First-principles data

compound, symmetry, system, functional, remark, result, expt.
AuPt₂Zn, #123, -, GGA-PBEsol, -, bulk modulus 215 GPa, -
BiO₃Y, #156, "m/n superlattice, m = 1, n = 1", DD-r2SCANH, -, calculated band gap 4.2 eV, "BiO3Y (defective fluorite-type cubic, Fm-3m): smallest direct gap = 3.6 eV (film, spectroscopic ellipsometry and optical transmission)"
At₂Pb, -, "sheet, bilayer, parallel stacking, At above subsurface At", TPSS, -, electron affinity 3.8 eV, -
Hf₂O, #164, -, TPSS, doubtful: it includes the strain energy of another functional's geometry, formation energy -1.8 eV per atom, -
Co₃Ir₄Ni₃, #59, "m/n superlattice, m = 2, n = 2", MGGAC, doubtful, magnetic moment 1.1 μB per atom, -
P₂Ru₂SSe, #2, "m/n superlattice, m = 4, n = 4", SevenNet-l3i5 (machine-learned potential), -, bulk modulus 150 GPa, -
Ag₂AlCo₄Sn, #123, "m/n superlattice, m = 2, n = 2", GGA-PBEsol, -, volume 13 Å³ per atom, -
PtPdGe, P4/nmm, -, r²SCAN, -, volume 16 Å³ per atom, -